First-principles data

r2SCAN+rVV10 shifted to the HSE06 gap gives TlAuCl<sub>2</sub> (space group R-3m) a refractive index at long wavelengths of 2.03, an electronic permittivity of 4.10, a refractive index at 589 nm of 2.11, a birefringence at long wavelengths of 0.264, a birefringence at 589 nm of 0.282 and a Abbe number of 17.
DFT-r2SCAN predicts that MgRhSb (space group F-43m) has an interband ε2 (0.5 eV) of 46, an interband ε2 (0.75 eV) of 18, an interband ε2 (1 eV) of 7.4, an interband ε2 (1.25 eV) of 4.5, an interband ε2 (1.5 eV) of 3.3 and an interband ε2 (2 eV) of 7.5.
r2SCAN+rVV10 shifted to the HSE06 gap predicts that RbYCuBr<sub>5</sub> (space group C2/c) has an onset of direct absorption at 1 per μm of 3.66 eV, a computed onset above band gap of 0.07 eV, an onset of direct absorption at 10 per μm of 4.08 eV, a direct absorption at 589 nm of 0.00 per μm and an efficiency of an ideal solar cell 0.5 μm thick by direct absorption of 0.7 %.
r2SCAN+U+rVV10 gives HgFeCl<sub>2</sub> (space group C2/m) an energy of formation of -0.85 eV/atom.
DFT-r2SCAN predicts that MgZn (space group Pmma) has an interband ε2 (0.5 eV) of 36, an interband ε2 (0.75 eV) of 45, an interband ε2 (1 eV) of 87, an interband ε2 (1.25 eV) of 67, an interband ε2 (1.5 eV) of 54 and an interband ε2 (2 eV) of 19.
DFT-r2SCAN gives Ca2PdZn3Al4 (space group P-4m2) a unscreened plasma energy of free electrons of 5.82 eV, a least unscreened plasma energy over polarisations of 5.28 eV, a lowest plasmon of 13.15 eV, a plasmonic quality −ε1/ε2 at 633 nm of 0.34, a sunlight absorbed by an opaque piece of 33 % and a daylight through a 10 nm film of 28 %.
DFT-HSE06 gives Fr<sub>2</sub>AmCl<sub>8</sub> (space group C2/m) a computed band gap of 2.08 eV.
r2SCAN + SOC predicts that Mg<sub>2</sub>Ni<sub>6</sub>B (space group Fm-3m) has an orbital moments (spins along a, Ni) of 0.008 μB.
r2SCAN+rVV10 predicts that C<sub>12</sub>H<sub>22</sub>F<sub>3</sub>OP (space group Cc) has an electron mass (at 4° from [101]) of 12 m_e and an electron mass (along b) of 20 m_e.
DFT-r2SCAN predicts that LaPdPt<sub>3</sub>B (space group P6/mmm) has a mean Bader basin volume (La) of 19.9 Å³, a mean Bader basin volume (Pd) of 17.7 Å³, a mean Bader basin volume (Pt) of 18.8 Å³ and a mean Bader basin volume (B) of 6.3 Å³.
r2SCAN+U+rVV10 gives Tl<sub>3</sub>CuMn<sub>2</sub>Cl<sub>8</sub> (space group P-3m1) a field gradient Vzz (Cu) of -0.88 ×10²¹ V/m², a field gradient's asymmetry (Cu) of 0.02, a quadrupole coupling size (Cu) of 4.70 MHz, a highest NQR line (Cu) of 2.35 MHz, a field gradient Vzz (Mn) of -3.37 ×10²¹ V/m² and a field gradient's asymmetry (Mn) of 0.00.
DFT-r2SCAN gives K<sub>2</sub>ZnHfO<sub>4</sub> (space group I-4) a cohesive energy with spin-orbit coupling of 4.96 eV/atom.
r2SCAN+rVV10 gives Th<sub>4</sub>Sb<sub>2</sub>AsP (space group P2/m) a unscreened plasma energy of free electrons of 2.68 eV, a least unscreened plasma energy over polarisations of 1.75 eV, a lowest plasmon of 15.56 eV, a sunlight absorbed by an opaque piece of 54 %, a daylight through a 10 nm film of 48 % and a width of hyperbolic range of 0.28 eV.
DFT-r2SCAN predicts that Au<sub>14</sub>SnAs (space group Amm2) has an electrons per atom (filled shells, As 4s) of 1.9, a band centre from the Fermi level (filled shells, As 4s) of -10.86 eV, an electrons per atom (filled shells, As 4p) of 3.5 and a band centre from the Fermi level (filled shells, As 4p) of -4.19 eV.
DFT-r2SCAN gives V<sub>3</sub>Rh<sub>4</sub>Cu (space group Pmma) an energy of formation of -0.35 eV/atom.
DFT-r2SCAN predicts that Co<sub>5</sub>Pd (space group Cmmm) has a states at the Fermi level per eV per atom of its element (Co 3d) of 0.85 and a states at the Fermi level per eV per atom of its element (Pd 4d) of 0.36.
DFT-r2SCAN predicts that CsKAgF6 (space group C2) has an electrons per atom (filled shells, Cs 5p) of 6.0, a band centre from the valence band top (filled shells, Cs 5p) of -5.36 eV, an electrons per atom (filled shells, K 3p) of 6.0, a band centre from the valence band top (filled shells, K 3p) of -10.48 eV, an electrons per atom (filled shells, Ag 4d) of 8.6 and a band centre from the valence band top (filled shells, Ag 4d) of -4.89 eV.
r2SCAN+rVV10 gives La<sub>8</sub>SbP<sub>3</sub>Te<sub>4</sub> (space group R-3m) an energy of formation of -1.85 eV/atom.
DFT-r2SCAN gives Fe<sub>2</sub>IrB (space group Cmcm) an interband ε2 (0.5 eV) of 74, an interband ε2 (0.75 eV) of 56, an interband ε2 (1 eV) of 43, an interband ε2 (1.25 eV) of 35, an interband ε2 (1.5 eV) of 31 and an interband ε2 (2 eV) of 26.
DFT-r2SCAN predicts that Ni<sub>3</sub>Co<sub>3</sub>Te<sub>8</sub> (space group R-3m) has a states at the Fermi level of 0.42 per eV per atom.
DFT-r2SCAN predicts that Pt<sub>2</sub>AgSn (space group P4/mmm) has a resistivity times mean free path along worst axis of 16.5 ×10⁻¹⁶ Ω m².
DFT-r2SCAN gives BaNb<sub>2</sub>As<sub>2</sub> (space group I4/mmm) an absorption of a small sphere in water (400 to 700 nm) of 13 μm²/μm³ and an absorption of a small sphere in water (700 to 1350 nm) of 7.4 μm²/μm³.
DFT-r2SCAN gives Pd4Cu5Au2 (space group C2/m) a resistivity times mean free path along worst axis of 13.4 ×10⁻¹⁶ Ω m².
DFT-r2SCAN predicts that BaAg<sub>4</sub>As<sub>3</sub> (space group P4/mmm) has a wavelength (dip in reflectance) of 660 nm and a reflectance (dip in reflectance) of 31 %.
DFT-r2SCAN predicts that LiAg(BF4)2 (space group P-3m1) has a gap slope with pressure of 27.0 meV/GPa, a computed gap slope with log volume of -1.02 eV, a computed least direct gap slope with log volume of -1.07 eV and a hydrostatic bulk modulus of 37.7 GPa.
DFT-r2SCAN predicts that AgZn<sub>3</sub> (space group Imm2) has a plasma frequency of 8.85 eV, a rms Fermi velocity of 14.6 ×10⁵ m/s, a resistivity times mean free path of 9.42 ×10⁻¹⁶ Ω m², a lowest plasma frequency of 8.67 eV, a highest plasma frequency of 9.06 eV and a resistivity times mean free path along best axis of 9.10 ×10⁻¹⁶ Ω m².
DFT-r2SCAN gives Sr3Ag4Au4 (space group Immm) a plasma frequency of 4.29 eV, a rms Fermi velocity of 7.42 ×10⁵ m/s, a resistivity times mean free path of 21.6 ×10⁻¹⁶ Ω m², a lowest plasma frequency of 3.28 eV, a highest plasma frequency of 5.03 eV and a resistivity times mean free path along best axis of 15.9 ×10⁻¹⁶ Ω m².
DFT-r2SCAN predicts that Ra2LuIrO6 (space group Fm-3m) has a unscreened plasma energy of free electrons of 1.59 eV, a lowest plasmon of 0.93 eV, a width of clear window above plasmon of 0.94 eV, a sunlight absorbed by an opaque piece of 78 %, a daylight through a 10 nm film of 71 % and a mean interband ε2 from 800 to 2500 nm of 0.36.
r2SCAN+rVV10 gives Cs<sub>2</sub>KLiTe<sub>2</sub> (space group Ibam) an electron density of states mass of 0.28 m_e, an effective density of conduction states at 300 K of 3.6e+18 per cm³, a distance to the next conduction band of 0.14 eV, a hole mass of 1.9 m_e, a hole density of states mass of 4.1 m_e and an effective density of valence states at 300 K of 2.1e+20 per cm³.
r2SCAN+U+rVV10 gives Li2SnVBr6 (space group R3) a hole mass (in the ab plane) of 5.8 m_e and a hole mass (along c) of 22 m_e.
DFT-r2SCAN predicts that CrFeAs (space group P-62m) has a site moments (Cr) of 3.45 μB and a site moments (Fe) of -2.59 μB. When CrFeAs (P-62m) is measured, the ordered moment is 1.11 μB (single crystal, for Cr, 2.5 K, single-crystal neutron diffraction) and the ordered moment is 0.1 μB (hexagonal Fe2P type, powder, for Fe, 4.2 K, Moessbauer spectroscopy).
DFT-HSE06 predicts that CaGd<sub>2</sub>S<sub>2</sub>F<sub>4</sub> (space group I4/mmm) has a computed band gap of 2.63 eV.